Calculated properties

Q: What does r²SCAN give for V3PO7 [R3m] (spins up-up-down)?
A: The largest on-site spin moment is 1.463 μ_B and the energy relative to the ferromagnetically initialized solution is 62.27 meV per V atom.

Task: estimate the MACE-MPA-0 (machine-learned potential) result for Ba2Mg4Si3GeO14 [Pm].
Answer: frequency of the lowest Γ-point optical mode (negative values denote imaginary frequencies) 61.77 1/cm

Q: What does HSE give for Ti5TaSb2 (titanium tantalum antimonide) [P-4m2]?
A: The theoretical energy band gap is 0.00 eV.

Task: estimate the r²SCAN result for intermetallic In5AgCu [I4mm].
Answer: frequency of the lowest Γ-point optical mode (negative values denote imaginary frequencies) -32.51 1/cm

Q: What does GLLB-SC give for Ca2ScAgS4 (calcium scandium silver sulfide) [P2/m] (+1.2% uniaxial strain along [100])?
A: The theoretical energy band gap is 2.07 eV.

Task: estimate the HSE06+D3(BJ) result for C2HgN2Te2 [Cmce].
Answer: theoretical energy band gap 0.00 eV

Q: What does r²SCAN give for Ni2Si [Pnma]?
A: The average volume per atom is 10.7 Å^3/atom.
In experiments on it, the volume is 10.87 Å³/atom (diffraction).

Q: What does HSE give for Ni2Cu3 [Immm] (-1% biaxial strain in the (100) plane)?
A: The total magnetic moment per atom is 0.34 μB/atom.

Q: What does r²SCAN give for Na6Si2O7 [P2/c] (on the lattice of Ag6Si2O7)?
A: The mean NN distance is 1.881 Å and the average distance from the Na site to the atoms in its nearest-neighbour shell is 2.299 Å.

Task: estimate the r²SCAN result for intermetallic Sr2Au3Ag4 [Fmmm] (-1.5% uniaxial strain along [001]).
Answer: largest Sr–ligand distance in the first coordination shell 3.756 Å and mean transverse strain ε_trans 0.464 %

Task: estimate the r²SCAN result for LaOs2Ge2 (lanthanum osmium germanide) [I4/mmm].
Answer: frequency of the lowest Γ-point optical mode (negative values denote imaginary frequencies) 96.76 1/cm

Q: What does r2SCAN+D3(BJ) give for Zr2TaS5Te [Cm] (+1% biaxial strain in the (001) plane, other dimensions held)?
A: The density of states within about 0.2 eV of the Fermi energy is 0.385 states/eV per atom, the strain-induced change in total energy is 2.170 meV/atom and the mean in-plane normal stress in the tension-positive convention is 1.478 GPa.